crystal	space group	case	theory	remark	result	lab value
tetragonal MgLa₂CoCu	No. 123	using the MgLa₂CoAg cell parameters	AM05	-	electronic DOS in a window of about ±0.2 eV centered on the Fermi energy 0.673 states/eV per atom; maximum atom-resolved spin moment 0.000 Bohr magnetons	-
Lu2GaSi2	Immm	-	r2SCAN+SOC	-	electronic DOS in a window of about ±0.2 eV centered on the Fermi energy 0.384 states/eV per atom	-
orthorhombic Cr₃Fe	No. 63	-	r2SCAN	-	total magnetic moment per atom 0.55 μB per atom	-
hexagonal Ti₅Ta	No. 189	+2.4% [0001] uniaxial strain, lateral dimensions fixed	r2SCAN	-	electronic DOS in a window of about ±0.2 eV centered on the Fermi energy 1.385 states/eV per atom; strain energy per atom 6.993 meV per atom; applied uniaxial stress (σ > 0 for tension) 5.019 GPa	-
orthorhombic lutetium sulfide	No. 62	+1% axial strain in the [001] direction	r2SCAN	-	computed minimum direct band gap 1.041 eV	-
rhombohedral Ga₂TeS	No. 160	-3% [11̄00] uniaxial strain, lateral dimensions fixed	rev-vdW-DF2	-	computed minimum direct band gap 0.373 eV	-
trigonal Zr₂SnS₆	No. 164	(0001)-plane biaxial strain: -2.4%	r2SCAN+D3(BJ)	-	computed band gap 1.06 eV	-
rhombohedral Nb₄W₂PtCu	No. 166	-	HISS	-	computed band gap 0.00 eV	-
hexagonal nickel disulfide	No. 186	-	HSE06+D3(BJ)	-	V/N 15.3 Å3/atom	NiS2 (Pa-3): volume 15.33 Å³/atom (diffraction)
Sc6YInAl4N12	Cm	-	PBEsol	-	formation energy per atom -1.44 eV/atom	-
tetragonal MnFeCoNi	No. 119	at a pressure of 12 GPa	LDA	-	electronic DOS in a window of about ±0.2 eV centered on the Fermi energy 1.389 states/eV per atom; ⟨vF⟩ 2.390 10⁵ m/s; spin polarization near EF 5.64 %; maximum atom-resolved spin moment 1.420 Bohr magnetons	-
rhombohedral La₆UO₁₂	No. 148	-	HISS	-	computed band gap 4.54 eV	-
rhombohedral Ge₃Si₄C₃	No. 160	-	r2SCAN	-	electronic DOS in a window of about ±0.2 eV centered on the Fermi energy 0.182 states/eV per atom	-
tetragonal K₂CuAuF₆	No. 139	-	PBEsol	doubtful: the result may have an error that comes from the set-up or the analysis	reflectance R at λ = 589 nm 26.50 %	-
orthorhombic Ir₃RuO₈	No. 71	+3% [100] uniaxial strain, lateral dimensions fixed	HSE06	-	computed band gap 0.00 eV	-
rhombohedral Tl₄MnSnF₁₂	No. 166	at a pressure of 6 GPa	PBEsol+U	-	maximum atom-resolved spin moment 2.914 Bohr magnetons	-